Computed values

* Hf2Pt3Ru3 (Pmmm): MACE-MPA-0 (machine-learned potential) atomic volume 15.8 Å3/atom
* InAlTeSe2 (Cm): rVV10 enthalpy of formation -0.52 eV per atom
* monoclinic ZnWO$_4$: WC calculated bandgap 2.81 eV
* tetragonal MnAg$_3$ (I4/mmm), cell parameters taken from MnPd$_3$: HSE calculated bandgap 0.00 eV
* orthorhombic Co$_2$Rh$_2$NiAg (Amm2): GGA-PBEsol density ρ 10.74 g/cc, average nearest-neighbor distance ⟨d$_{NN}$⟩ 2.554 Å, cell parameter a 3.601 Å, lattice constant b 3.758 Å, unit-cell parameter c 11.20 Å, mean Rh-site bond distance (CN = 12) 2.605 Å
* Sc2Hf2CoIrCu2 (P-4m2), +4.5% biaxial strain in the (100) plane: PET-OMat-S (machine-learned potential) strain-induced change in total energy 37.90 meV/atom, ⟨σ$_∥$⟩ (tension positive) 7.470 GPa
* trigonal TiPt$_2$S$_2$Se$_4$ (P3m1), at a pressure of 0.5 GPa: rVV10 atomic volume 21.1 Å3/atom
* tetragonal Li$_4$Ag (I4/m): SevenNet-l3i5 (machine-learned potential) atomic volume 17.3 Å3/atom
* hexagonal BaRh$_3$Zn$_2$ (P6/mmm), (0001) biaxial strain, ε = -3.6%: vdW-DF-C09 strain-induced change in total energy 34.83 meV/atom, ⟨σ$_∥$⟩ (tension positive) -9.438 GPa
* cubic Ca$_6$HfS$_8$ (Fm$\bar{3}$m): OFR2 harmonic mean of the directional hole effective masses 0.681 mₑ
* L10 NiPt (P4/mmm), (100) biaxial strain, ε = +1.2%: WC near-Fermi-level density of states (DOS, window half-width ≈ 0.2 eV) 1.576 states/eV per atom, ⟨v$_F$⟩ 3.073 10⁵ m/s, degree of spin polarisation around E$_F$ -40.75 %, highest spin moment of any atom 0.663 μB [experiment: unstrained Ni0.5Pt0.5 (alloy, Fm-3m): ordered moment 0.28 μB (for Ni, magnetic diffuse neutron scattering)]
* orthorhombic HgCdSeTe (Fmm2): SOGGA atomic volume 31.0 Å3/atom